iron (space group Fm3̄m, no. 225)
functional: revPBE
remark: doubtful
bulk modulus: 283 GPa
observed: Fe (Im-3m): bulk modulus = 170 GPa (isothermal)

cubic PbTiO3 (space group Pm-3m), started as Pm-3m
functional: GGA-PBEsol
remark: without LO-TO splitting
highest zone-center phonon frequency: 487 cm⁻¹
observed: PbTiO3 (tetragonal perovskite, P4mm): highest zone-centre phonon = 626.8 cm⁻¹ (ceramic, 300 K, unpolarised Raman)

Ba2SrSn3O9 (space group P4/mmm)
functional: GGA-PBEsol
mean electron effective mass: 0.17 electron masses

CoV₂ (space group Fm3̄m, no. 225)
functional: TPSS
density of states within about 0.2 eV of the Fermi level: 1.726 states/eV per atom
mean Fermi velocity: 2.344 10⁵ m/s